Simulation summary

boron nitride in F-43m, at 4 gigapascals; DFT-LDA; electron effective mass: 0.38 electron masses
scandium monosulfide in P63/mmc; DFT (r2SCAN); volume: 18 Å³ per atom; vs observed: ScS (Fm-3m): volume = 17.23 Å³/atom (diffraction)
cassiterite (tin dioxide); HSE06@PBE; theoretical band gap: 2.7 eV; vs observed: band gap = 3.8 eV (rutile, powder, UV-vis-NIR diffuse reflectance)
TiWRuC in P-6m2; DFT (PBEsol); volume: 12 Å³ per atom
Li2O in Fm-3m, at 2.5 GPa; DFT (PBEsol) (remark: doubtful); hole mass (harmonic mean over directions): 1.333 m_e
ordered Mg0.5Hg0.5S in P-4m2; DFT (PBEsol); electron effective mass: 0.15 electron masses
L12 NbIr3; PET-OMAD-S (machine-learned potential) (remark: without LO-TO splitting); highest zone-center phonon: 164 cm⁻¹
wurtzite ZnS in P63mc; DFT (PBEsol); hole mass (harmonic mean over directions): 0.426 m_e; shear modulus (Hill average): 33.88 GPa; Young's modulus (Hill average): 88.96 GPa; elastic constant C11: 127.0 GPa; elastic constant C12: 60.70 GPa; vs observed: hole mass = 0.49 m_e (in the basal plane, top), shear modulus = 33.3 GPa (single crystal), Young's modulus = 87.3 GPa (single crystal), C11 = 122 GPa (single crystal, ultrasonic), C12 = 66.3 GPa
zirconia in P42/nmc, ε_[110] = +3%, uniaxial; DFT (PBEsol); energy relative to the unstrained cell: 12.47 meV/atom; uniaxial stress, positive in tension: 12.28 GPa
B3 beryllium telluride, ε_biax = +1.6% in the (001) plane; LAK; volume: 24 Å³ per atom
delafossite AgInO2 in R-3m, +3.6% biaxial strain in the (0001) plane; GLLB-SC; theoretical smallest direct gap: 2.080 eV; vs observed: unstrained AgInO2 (3-layer polytype, R-3m): smallest direct gap = 3.0 eV (powder, diffuse reflectance)
cubic SrF2 in Fm-3m, at 12 GPa; PET-OMAD-S (machine-learned potential); longitudinal speed of sound in a polycrystal: 6.033 km/s; transverse speed of sound in a polycrystal: 2.845 km/s; elastic Debye temperature: 395.1 K; vs observed: SrF2 (Fm-3m) at ambient pressure: transverse speed of sound = 2.852 km/s (260 K, Hill average of single-crystal elastic constants); SrF2 (cubic, Fm-3m) at ambient pressure: Debye temperature = 378 K (single crystal); SrF2 (fluorite, Fm-3m) at ambient pressure: longitudinal speed of sound = 5.249 km/s (298 K, Hill average of single-crystal constants, ultrasonic pulse)